According to r²SCAN, Hf4ZrSnN8 [Amm2] (-1.2% uniaxial strain along [010]) has a V/N of 11.9 Å^3/atom.
According to SevenNet-0 (machine-learned potential), trigonal PtAg2CuIn2 [P3m1] has a V/N of 17.9 Å^3/atom.
At the PET-OMat-S (machine-learned potential) level, monoclinic Mg3CdHf4Pt6 [Pm] shows a V/N of 19.0 Å^3/atom.
At the PET-OMat-S (machine-learned potential) level, tetragonal In5Al2Sb7 [I-4m2] shows a V/N of 34.6 Å^3/atom.
According to PET-OMAD-S (machine-learned potential), Ga8P7Sb [I-42m] (-0.8% biaxial strain in the (001) plane) has a V/N of 20.8 Å^3/atom.
According to r²SCAN, CuMnGaS3 [P1] (spins parallel) has a V/N of 19.8 Å^3/atom.
According to r²SCAN, rhombohedral La2PtNi3 [R-3m] has a V/N of 17.3 Å^3/atom.
At the r²SCAN level, cubic Mn2CoGe [F-43m] shows a V/N of 13.2 Å^3/atom.
At the GGA-PBEsol level, HT-TiPtGe [Pnma] (ε_biax = -0.75% in the (001) plane) shows a V/N of 15.1 Å^3/atom.
According to GGA-PBEsol, Ag3Ru4 [R-3m] has a V/N of 14.8 Å^3/atom.
According to r²SCAN, orthorhombic Y4BiTe3 [Pmmm] has a V/N of 29.9 Å^3/atom.
At the rev-vdW-DF2 level, hexagonal ordered Ga0.5Al0.5Se [P-6m2] (ε_biax = -3% in the (0001) plane) shows a V/N of 23.9 Å^3/atom.
When unstrained BiNbO4 (P-1) is measured, the volume is 13.55 Å³/atom (diffraction). At the GGA-PBEsol level, BiNbO4 [C2/c] (+0.75% biaxial strain in the (010) plane) shows a V/N of 13.1 Å^3/atom.
At the GGA-PBEsol level, orthorhombic Pb2SnHgTe4 [Cmmm] shows a V/N of 31.3 Å^3/atom.
According to HSE06, BaSrCa4P2Bi2 [P4mm] (P4mm order with 100% unlike pairs) has a V/N of 37.1 Å^3/atom.
At the MACE-MPA-0 (machine-learned potential) level, orthorhombic MnFe2Pd2Ni7 [Pmm2] (ε_biax = -1.5% in the (001) plane) shows a V/N of 12.0 Å^3/atom.